Simulation summary

PBEsol run on Au2W in Cmcm finished: calculated band gap = 0.0 eV
B3LYP run on Zr5HfS2Se10 in P1 finished: calculated band gap = 1.5 eV
LDA run on ZnGeO3 in Pnma finished: calculated band gap = 2.0 eV
HSE06 run on CSi7 in C2/m finished: calculated band gap = 0.0 eV
r2SCAN run on Al2AgTi in I-4m2, (1 0 0) surface plane, 5.8 Å film finished: calculated band gap = 0.0 eV
HISS+SOC run on Sr4PbSe5 in I4/m, (100) surface, 9.8 Å film finished: calculated band gap = 2.2 eV
r2SCAN run on Hf2V3Mo2 in C2/m finished: calculated band gap = 0.0 eV
r²SCAN+SOC run on InPd2Sb in P21/c, (1 0 0) surface plane, 7.9 Å film finished: calculated band gap = 0.0 eV
r2SCAN run on ZnRhCoB in P21 finished: calculated band gap = 0.0 eV
HSE06 run on ordered Ga0.7Al0.3 in C2/m, (1 0 0) surface plane, 22.2 Å film finished: calculated band gap = 0.0 eV
HSE06 run on AuScBaS3 in P21/m, (0 1 0) surface plane, 3.9 Å film finished: calculated band gap = 3.7 eV
PBEsol+DMFT run on Al3CrLa3Ge2 in P-62m, (10-10) surface plane, 12.4 Å film finished: calculated band gap = 0.0 eV
HISS run on YGeBi in Cmcm, (0 0 1) surface plane, 10.4 Å film finished: calculated band gap = 0.0 eV
HSE06 run on SnAg2STe2 in Cmc21, (1 0 0) surface plane, 13.2 Å film finished: calculated band gap = 1.1 eV
HSE06 run on PtCoLa2Ge4 in Amm2, (0 1 0) surface plane, 8.6 Å film finished: calculated band gap = 0.0 eV
r2SCAN run on Cd2Sr, thin film exposing the (110) face, about 11 Å thick, with Zn for the outermost Cd finished: calculated band gap = 0.0 eV
PBEsol run on ZrNbTa2SiGe in Imm2 finished: calculated band gap = 0.0 eV
HSE06 run on Al4NiCoRu2 in I4/mmm, (1 0 0) surface plane, 6.2 Å film finished: calculated band gap = 0.0 eV
HSE06 run on Fe3Mn in P63/mmc, (0001) surface plane, 9.7 Å film finished: calculated band gap = 0.0 eV
LDA run on TaSe2 in Cmce, isolated sheet, 3 layers finished: calculated band gap = 0.0 eV; vs experiment: bulk TaSe2 (P63/mmc): band gap = 0 eV (a metal, no gap)
evGW0@r²SCAN run on Cd2Zn4STe5 in Cm finished: calculated band gap = 1.9 eV
HSE06 run on Ca3RhIn3Ge2 in P-62m finished: calculated band gap = 0.0 eV
PBEsol run on SnTi2 in Cmcm, (0 0 1) surface plane, 4.4 Å film finished: calculated band gap = 0.0 eV
HSEsol run on InLaOSe2 in P4/nmm finished: calculated band gap = 1.8 eV
HSE06 run on Ga4CdP4Se in Cm finished: calculated band gap = 2.1 eV
PBEsol run on Fe5O8 in C2/m, (1 1 0) surface plane, 14.3 Å film finished: calculated band gap = 0.0 eV
HSE06 run on RhCsSe2 in P-3m1 finished: calculated band gap = 1.9 eV
HSE06+D3(BJ) run on PtV2Te6 in C2/m finished: calculated band gap = 0.0 eV
HSE06 run on Mg3SeS2 in Pm finished: calculated band gap = 4.0 eV
HSE12s run on Ga3Mn3Pt2PdBa3 in Cm finished: calculated band gap = 0.0 eV
HSE06 run on VMg4O5 in I4/m (remark: not the ground state) finished: calculated band gap = 2.7 eV
HSE06 run on IrFe5 in Cmmm, (0 1 0) surface plane, 4.3 Å film finished: calculated band gap = 0.0 eV